r2SCAN meta-GGA predicts that cubic perovskite FeSrO3 (Pm-3m, No. 221) has a mean atomic volume of 11 Å³/atom.
In the lab, unstrained Ni0.5Pt0.5 (alloy, Fm-3m) shows an ordered moment of 0.28 μB (for Ni, magnetic diffuse neutron scattering). HSE06 hybrid DFT predicts that L10 NiPt (P4/mmm) (+2.4% biaxial strain in the (100) plane) has a N(E) within ~0.2 eV of E_F of 0.373 states/eV per atom, a spin polarization ratio near the Fermi energy of -39.58 %, a largest on-site spin moment of 1.324 μB, a strain energy E_s of 19.03 meV/atom and an average in-plane stress (σ_xx + σ_yy)/2 (tensile > 0) of 9.015 GPa.
DFT-LDA predicts that C2H6N10O2 (P-1, No. 2) (at 1.5 GPa) (remark: doubtful) has a harmonic average of the effective mass of holes over crystal directions of 3.973 m_e.
DFT (PBEsol) gives AuTi4C2As (P-6m2, No. 187) (+4.5% uniaxial strain along [11-20], other dimensions held) a N(E) within ~0.2 eV of E_F of 0.694 states/eV per atom, a strain energy E_s of 17.81 meV/atom and a longitudinal stress in uniaxial tension (+) or compression (−) of 9.946 GPa.
DFT-LDA gives AlCd2AgTe4 (I-42m, No. 121) a modulus of rigidity (Hill average) of 15.63 GPa, a polycrystalline Young's modulus (Hill) of 42.55 GPa, an elastic constant C11 of 64.47 GPa, an elastic constant C12 of 44.81 GPa and an elastic constant C13 of 44.67 GPa.
In experiments on NiCN2 (P63/mmc), the volume is 9.98 Å³/atom (293 K, diffraction). DFT (PBEsol) predicts that NiCN2 (P63/mmc, No. 194) (remark: not the ground state; doubtful) has a mean atomic volume of 9 Å³/atom.
HISS predicts that ScRhGe (P-62m) (+1.6% uniaxial strain along [11-20]) has a mean atomic volume of 16 Å³/atom.
r2SCAN meta-GGA predicts that Pt2Pd3Cu (P4/mmm) has a N(E) within ~0.2 eV of E_F of 1.431 states/eV per atom.
rVV10 predicts that C3H3BrN2S3 (P21/m) (-1.5% biaxial strain in the (001) plane) has a harmonic average of the effective mass of holes over crystal directions of 2.369 m_e, a strain energy E_s of 0.792 meV/atom and an average in-plane stress (σ_xx + σ_yy)/2 (tensile > 0) of -0.554 GPa.
PBEsol+DMFT gives CsCl-type GaCo (+3.6% uniaxial strain along [001]) a largest long-lived d-shell local moment in the paramagnetic state of 0.199 μB, a max. d-shell μ_inst of 1.372 μB and a QP mass enhancement of 1.523.
r2SCAN+D3(BJ) gives S (P21/c, No. 14) (+1% biaxial strain in the (010) plane) (remark: doubtful) a harmonic average of the effective mass of holes over crystal directions of 1.555 m_e.
SG4 gives VTi3C3N (R3m, No. 160) a ΔE_f of -1.1 eV/atom.